First-principles data

KBrCl6 in #12 (applied [100]–[010] shear of +3%) was studied in revPBE0 (remark: doubtful: the step to a band edge, which was taken from another method's bands, may not hold here), where its calculated bandgap equals 4.11 eV. Hf2SnGeO8 in #65 was studied in SG4, where its V/N equals 11.6 Å³ per atom. InGaAlP3 in #156 was studied in GFN1-xTB (tight binding), where its V/N equals 23.1 Å³ per atom. Within r2SCAN+SOC, tantalum dioxide (TaO2) in #88 is found to have a calculated bandgap of 0.67 eV. Measurements on TaO2 (P42/mnm) find a band gap of 0.3 eV (film, spectroscopic ellipsometry).